Simulation summary

Q: What does r2SCAN0 give for KPF₆ (R-3)?
A: The average volume per atom is 13 Å3/atom.
As measured, KPF6 (Pa-3) has a volume of 14.32 Å³/atom (diffraction).

Q: What does r2SCAN give for SrPtZn₂ (R-3m)?
A: The net spin moment is 0.0 Bohr magnetons per atom.

Task: estimate the G0W0@r2SCAN result for BeVO₂(AsO₄) (P1).
Answer: calculated direct–fundamental quasiparticle gap difference (G₀W₀, electron–hole interaction neglected) 0.00 eV

Q: What does r2SCAN give for In₂TiTeO₈ (P2)?
A: The net spin moment is 0.0 Bohr magnetons per atom.

Q: What does r2SCAN+U give for La₂NiRhO₆ (P2₁/c)?
A: The formation energy per atom is -2.5 eV/atom.

Q: What does PBE give for Sc₂Ta₃C₅ (C2/m)?
A: The G is 196.6 GPa and the E is 470 GPa.

Q: What does r2SCAN give for BaPd2Zn3 (Cmcm)?
A: The average volume per atom is 20 Å3/atom.

Q: What does r2SCAN give for Ta₂VRe (Fm-3m)?
A: The formation energy per atom is -0.3 eV/atom.